Crystal; Symmetry; System; Method; Remark; Result; measured
C10H2F4O2S; P-1; at 2 GPa; r²SCAN+D3(BJ); doubtful: two programs disagree under rVV10; "unit cell dimension b 7.844 Å; cell length c 10.30 Å; relative volume variation -10.13 %"; C10H2F4O2S (P-1): b = 7.638 Å (single crystal, 120 K, single-crystal X-ray diffraction, on the paper's own axes)
Ca2LaNaSe4; Cmmm; -; PBEsol+D3; doubtful: it includes the strain energy of another functional's geometry; heat of formation -1.99 eV atom⁻¹; -